CsCl-type TaMo, with the lattice vectors of WMo / PET-OMAD-S (machine-learned potential) / longitudinal sound speed in the polycrystalline material 4.900 km/s / v_t (polycrystal) 2.123 km/s / Debye temperature from elastic constants 286.3 K
cubic WRuSi (No. 216) / DFT-PBEsol / longitudinal sound speed in the polycrystalline material 5.738 km/s / v_t (polycrystal) 2.813 km/s / Debye temperature from elastic constants 373.2 K
In4P3Bi (P-43m) / DFT-PBEsol / longitudinal sound speed in the polycrystalline material 3.990 km/s / v_t (polycrystal) 2.121 km/s / Debye temperature from elastic constants 231.9 K
tetragonal ordered Hf0.5Zr0.5C (No. 123) / DFT-PBEsol / longitudinal sound speed in the polycrystalline material 7.059 km/s / v_t (polycrystal) 4.304 km/s / Debye temperature from elastic constants 610.4 K
wurtzite BP (P63mc), -1.2% biaxial strain in the (11-20) plane / DFT-PBEsol / longitudinal sound speed in the polycrystalline material 11.53 km/s / v_t (polycrystal) 7.397 km/s / Debye temperature from elastic constants 1078 K; vs observed: unstrained BP (F-43m): Debye temperature 985 K
trigonal Sc3Rh2Au (No. 164) / DFT-PBEsol / longitudinal sound speed in the polycrystalline material 4.710 km/s / v_t (polycrystal) 2.165 km/s / Debye temperature from elastic constants 281.6 K
RhZn (Pm-3m) / PET-OMAD-S (machine-learned potential) / longitudinal sound speed in the polycrystalline material 5.289 km/s / v_t (polycrystal) 2.764 km/s / Debye temperature from elastic constants 390.4 K
cubic Si3C5 (No. 215) / DFT-PBEsol / longitudinal sound speed in the polycrystalline material 12.85 km/s / v_t (polycrystal) 8.172 km/s / Debye temperature from elastic constants 1280 K
γ-CuBr (No. 216) / DFT-PBEsol / longitudinal sound speed in the polycrystalline material 3.598 km/s / v_t (polycrystal) 1.501 km/s / Debye temperature from elastic constants 180.9 K; vs observed: longitudinal speed of sound 3.33 km/s (single crystal, low temperature, resonant Brillouin scattering), Debye temperature 207 K (300 K)
cubic Ru4TiAl3 (No. 229) / DFT-PBEsol / longitudinal sound speed in the polycrystalline material 6.680 km/s / v_t (polycrystal) 3.616 km/s / Debye temperature from elastic constants 505.8 K
zinc-blende ZnSe (F-43m) / DFT-PBEsol / longitudinal sound speed in the polycrystalline material 4.389 km/s / v_t (polycrystal) 2.309 km/s / Debye temperature from elastic constants 272.6 K; vs observed: longitudinal speed of sound 4.27 km/s (298 K), transverse speed of sound 2.46 km/s, Debye temperature 271 K (calorimetric, low-temperature heat capacity)
Heusler TiCu2In / PET-OMAD-S (machine-learned potential) / longitudinal sound speed in the polycrystalline material 4.720 km/s / v_t (polycrystal) 2.305 km/s / Debye temperature from elastic constants 315.2 K
tetragonal Li2AlGaTe4 (No. 82) / DFT-PBEsol / longitudinal sound speed in the polycrystalline material 3.247 km/s / v_t (polycrystal) 1.679 km/s / Debye temperature from elastic constants 181.2 K
B1 KF / DFT-PBE / longitudinal sound speed in the polycrystalline material 4.631 km/s / v_t (polycrystal) 2.631 km/s / Debye temperature from elastic constants 321.2 K; vs observed: longitudinal speed of sound 4.64 km/s (at 298 K), transverse speed of sound 2.55 km/s (rock salt, polycrystal), Debye temperature 336 K (measured at about half the Debye temperature)
Sc3BTl (Pm-3m) / PET-OMAD-S (machine-learned potential) / longitudinal sound speed in the polycrystalline material 4.878 km/s / v_t (polycrystal) 2.891 km/s / Debye temperature from elastic constants 352.3 K
fcc Au / MACE-MPA-0 (machine-learned potential) / longitudinal sound speed in the polycrystalline material 2.985 km/s / v_t (polycrystal) 1.038 km/s / Debye temperature from elastic constants 133.8 K; vs observed: longitudinal speed of sound 3.24 km/s (approximate), transverse speed of sound 1200 m/s (293 K, hard-drawn), Debye temperature 165 K (fcc)
cubic Rb2Se, -0.75% equibiaxial strain in (001) / DFT-PBEsol / longitudinal sound speed in the polycrystalline material 2.770 km/s / v_t (polycrystal) 1.454 km/s / Debye temperature from elastic constants 140.0 K
zinc-blende InAs, pressurized to 4.5 GPa / DFT-PBE / longitudinal sound speed in the polycrystalline material 4.234 km/s / v_t (polycrystal) 2.104 km/s / Debye temperature from elastic constants 233.0 K; vs observed: InAs (F-43m) at ambient pressure: longitudinal speed of sound 4.2 km/s, transverse speed of sound 2.35 km/s, Debye temperature 249 K (bulk value)
zinc-blende ZnS, +2.4% equibiaxial strain in (001) / DFT-PBEsol / longitudinal sound speed in the polycrystalline material 5.361 km/s / v_t (polycrystal) 2.871 km/s / Debye temperature from elastic constants 354.8 K; vs observed: unstrained ZnS (sphalerite, F-43m): longitudinal speed of sound 5.31 km/s (mean value for mineral), transverse speed of sound 2.56 km/s (mean value for mineral); unstrained ZnS (zincblende, F-43m): Debye temperature 300 K (300 K)
tetragonal Cu2AlInTe4 (No. 82) / DFT-PBEsol / longitudinal sound speed in the polycrystalline material 3.842 km/s / v_t (polycrystal) 1.999 km/s / Debye temperature from elastic constants 218.8 K
L12 AuCu3 (Pm-3m), at 8 GPa / PET-OMAD-S (machine-learned potential) / longitudinal sound speed in the polycrystalline material 4.641 km/s / v_t (polycrystal) 2.167 km/s / Debye temperature from elastic constants 315.4 K; vs observed: AuCu3 (Pm-3m) at ambient pressure: Debye temperature 284 K
cubic ordered GaAs0.75P0.25 (No. 215) / DFT-PBEsol / longitudinal sound speed in the polycrystalline material 5.150 km/s / v_t (polycrystal) 3.004 km/s / Debye temperature from elastic constants 354.1 K
rock-salt YAs (Fm-3m) / DFT-PBEsol / longitudinal sound speed in the polycrystalline material 5.232 km/s / v_t (polycrystal) 3.102 km/s / Debye temperature from elastic constants 355.8 K
YAu (Pm-3m), on the lattice of YCu / PET-OMAD-S (machine-learned potential) / longitudinal sound speed in the polycrystalline material 4.119 km/s / v_t (polycrystal) 1.917 km/s / Debye temperature from elastic constants 236.5 K
half-Heusler MgCuSn / PET-OMAD-S (machine-learned potential) / longitudinal sound speed in the polycrystalline material 4.438 km/s / v_t (polycrystal) 2.489 km/s / Debye temperature from elastic constants 307.0 K
orthorhombic Al3PAsSb (No. 44) / DFT-PBEsol / longitudinal sound speed in the polycrystalline material 5.750 km/s / v_t (polycrystal) 3.200 km/s / Debye temperature from elastic constants 367.7 K
cubic ZnTe (No. 216) / DFT-PBEsol / longitudinal sound speed in the polycrystalline material 3.814 km/s / v_t (polycrystal) 2.054 km/s / Debye temperature from elastic constants 224.9 K; vs observed: longitudinal speed of sound 3.8 km/s (298 K), Debye temperature 220 K (from elastic constants, from measured elastic constants)
Ti3Ru2Os (P-3m1) / DFT-PBEsol / longitudinal sound speed in the polycrystalline material 6.269 km/s / v_t (polycrystal) 3.434 km/s / Debye temperature from elastic constants 470.9 K
antifluorite Na2Te, ε_[110] = +0.8%, uniaxial / DFT-PBEsol / longitudinal sound speed in the polycrystalline material 3.442 km/s / v_t (polycrystal) 1.962 km/s / Debye temperature from elastic constants 205.0 K
rhombohedral Sr2NH (No. 166), ε_[11-20] = +1.2%, uniaxial / DFT-PBEsol / longitudinal sound speed in the polycrystalline material 4.553 km/s / v_t (polycrystal) 2.763 km/s / Debye temperature from elastic constants 338.9 K
cubic TaRu3 (No. 221) / PET-OMAD-S (machine-learned potential) / longitudinal sound speed in the polycrystalline material 5.690 km/s / v_t (polycrystal) 2.969 km/s / Debye temperature from elastic constants 407.6 K
rock-salt CsF / DFT-PBEsol / longitudinal sound speed in the polycrystalline material 2.916 km/s / v_t (polycrystal) 1.515 km/s / Debye temperature from elastic constants 169.5 K; vs observed: Debye temperature 245 K (from measurements near half the Debye temperature)